First-principles data

r²SCAN+SOC gives SrCa2Ga2 (P4/mbm) (remark: doubtful) a density of electronic states g(E) within roughly 0.4 eV on either side of the Fermi level of 0.692 states/eV per atom.
DFT-PBEsol gives a Hg-on-Au substitution (HgAu) in Pd3AuBi6Sb2 (R-3) (1 of 4 replaced) a density of electronic states g(E) within roughly 0.4 eV on either side of the Fermi level of 0.447 states/eV per atom.
DFT-HSE06 predicts that a Ti-on-Sc substitution (TiSc) in ScIrSn (P4/nmm) (1 of 8 replaced) (remark: doubtful: the average over energy may be far from the value at the Fermi level itself, and can even change the other way) has a density of electronic states g(E) within roughly 0.4 eV on either side of the Fermi level of 0.256 states/eV per atom.
PBEsol+SOC gives L12 Ni3Fe a density of electronic states g(E) within roughly 0.4 eV on either side of the Fermi level of 0.910 states/eV per atom, a largest on-site spin moment of 2.862 μ_B and a maximum absolute local orbital moment of 0.055 μ_B. Measurements on Ni3Fe (Pm-3m) find an ordered moment of 2.97 μB (for Fe, neutron diffraction).